Al in #63 / HSE / V/N 17.5 Å3/atom [experiment: Al (Fm-3m): volume 16.60 Å³/atom (diffraction)]
Ge2S3 in #166 / SCAN+rVV10 / V/N 19.3 Å3/atom
CrB in #62 / GGA-PBEsol / V/N 8.2 Å3/atom [experiment: CrB (Cmcm): volume 8.50 Å³/atom (diffraction)]
powellite (CaMoO4), biaxially strained by +1% in the (001) plane / optB86b-vdW+U / V/N 13.2 Å3/atom [experiment: unstrained CaMoO4 (I41/a): volume 12.99 Å³/atom (298 K, diffraction)]
ordered Hg0.5Cd0.5Se in #156 / GGA-PBEsol / V/N 28.5 Å3/atom
Sr4CdCuP2As2 in #6 / HSE / V/N 28.5 Å3/atom
BeZn3S4 in #160, +2.4% [1-100] uniaxial strain / r²SCAN / V/N 18.5 Å3/atom
LiFeF4 in Cmmm, +1.6% uniaxial strain along [100] / r²SCAN / V/N 10.9 Å3/atom